PET-OMAD-S (machine-learned potential) run on ZnPbSn2P3Sb in P1, -1% biaxial strain in the (100) plane (remark: without LO-TO splitting) finished: maximum zone-center phonon frequency (no LO-TO splitting) = 328 cm-1
vdW-DF2 run on VWS2Te2 in P3m1 finished: magnetic moment per atom = 0.1 μ_B/atom
r2SCAN run on MgCu2GeTe4 in I-42m, under an applied pressure of 2 GPa (remark: without LO-TO splitting) finished: maximum zone-center phonon frequency (no LO-TO splitting) = 277 cm-1
HSE06 run on TaTiSi2As2 in P4mm finished: computed bandgap energy = 0.0 eV
PET-OMat-S+D3(BJ) (machine-learned potential) run on CuSiO3 in Pmma, +1.5% axial strain in the [010] direction (remark: not the ground state) finished: atomic volume = 12 Å³ per atom [measured: unstrained CuSiO3 (R-3): volume 15.50 Å³/atom (diffraction)]
HSE06 run on ZrScRh10 in C2/m, -0.75% axial strain in the [100] direction finished: atomic volume = 14 Å³ per atom
HSE06+BSE run on RbSrCO3F in P-6m2, biaxially strained by +1% in the (10-10) plane finished: binding energy E_b of the lowest-energy direct exciton = 1.983 eV, refractive index at 589 nm including excitonic effects = 1.610
r2SCAN run on rutile-type ZrO2, +3% (001) biaxial strain, out-of-plane dimension fixed finished: strain-induced change in total energy = 28.65 meV/atom, half-trace of the in-plane stress tensor (compression negative) = 11.38 GPa
r2SCAN run on LaCrO4 in I41/a finished: magnetic moment per atom = 0.2 μ_B/atom
r2SCAN run on Pt in P63/mmc (remark: without LO-TO splitting) finished: maximum zone-center phonon frequency (no LO-TO splitting) = 182 cm-1
GFN1-xTB (tight binding) run on Al8P4As3Sb in P3m1 finished: atomic volume = 22 Å³ per atom
r2SCAN run on AgZn2AlSe4 in I-42m finished: m_h* (harmonic average over directions) = 0.400 m_e
HSE06 run on CdZrZn2 in P4/mmm finished: lowest zone-center optical phonon frequency (negative if imaginary) = 86.52 cm-1
r2SCAN run on TiWSi2C4 in P3m1 finished: atomic volume = 12 Å³ per atom
PET-MAD-S 1.6 (machine-learned potential) run on Mg2CdO3 in P-3m1 finished: atomic volume = 11 Å³ per atom
DD-PBE0 run on Mg2AuAlTe4 in I-42m finished: computed smallest direct gap = 2.011 eV
PBEsol run on SrPb4S5 in Immm (remark: doubtful) finished: low-frequency dielectric constant = 78
SCAN run on Li2Al2TeSe3 in C2 finished: ΔE_mix vs. I-42d LiAlSe2 and I-42d LiAlTe2 = 10.93 meV/atom
GLLB-SC run on HfZrS3Se in Pm, -2% axial strain in the [001] direction finished: computed smallest direct gap = 1.790 eV
PBEsol+D3(BJ) run on CdHgS2 in Cm (remark: doubtful: it includes the strain energy of another functional's geometry) finished: formation energy per atom = -0.5 eV/atom
LDA run on Ca4N2ClI in R-3m finished: formation energy per atom = -1.7 eV/atom
WC run on ordered ScP0.25As0.75 in Cmmm, +3% axial strain in the [010] direction finished: computed bandgap energy = 0.0 eV
r2SCAN run on Be2CdS2Se in Cmc21 finished: electron effective mass m* = 0.51 m_e
r2SCAN run on BeHF in I212121 finished: cell parameter along the b axis = 4.510 angstrom, c lattice constant = 6.799 angstrom, theoretical density = 1.549 g/cm³, mean nearest-neighbour (NN) spacing = 1.474 angstrom, average bond length from Be to its 4 closest atoms = 1.492 angstrom
PBEsol run on ε-Ag3Sn, biaxially strained by -2% in the (001) plane finished: D(E) averaged from about 0.2 eV below to about 0.2 eV above E_F = 0.280 states/eV per atom, strain-induced change in total energy = 5.772 meV/atom, half-trace of the in-plane stress tensor (compression negative) = -2.463 GPa
r2SCAN run on wurtzite-derived Mg2PN3 (remark: without LO-TO splitting) finished: maximum zone-center phonon frequency (no LO-TO splitting) = 1003 cm-1
HSE06 run on In5N2PAs2 in Cm finished: formation energy per atom = 0.0 eV/atom
GFN1-xTB (tight binding) run on 3R-WS2 in R3m (remark: doubtful: it relaxed to a cell whose proportions differ from the given one's by over 8%) finished: atomic volume = 17 Å³ per atom [measured: volume 17.74 Å³/atom (diffraction)]
HSE06 run on Cu4Zn2Si2Se7S in Pm finished: theoretical density = 5.041 g/cm³, mean nearest-neighbour (NN) spacing = 2.305 angstrom, unit cell dimension a = 6.421 angstrom, cell parameter along the b axis = 7.735 angstrom, c lattice constant = 6.804 angstrom, conventional unit cell angle β = 90.01 °
revTPSS run on Ag2CaSnCl6 in R3 (remark: doubtful) finished: m_h* (harmonic average over directions) = 1.657 m_e
HSE12s run on Co2HfSi2 in I4/mmm finished: D(E) averaged from about 0.2 eV below to about 0.2 eV above E_F = 0.276 states/eV per atom
HSE12 run on V2In3 in C2/m finished: D(E) averaged from about 0.2 eV below to about 0.2 eV above E_F = 0.305 states/eV per atom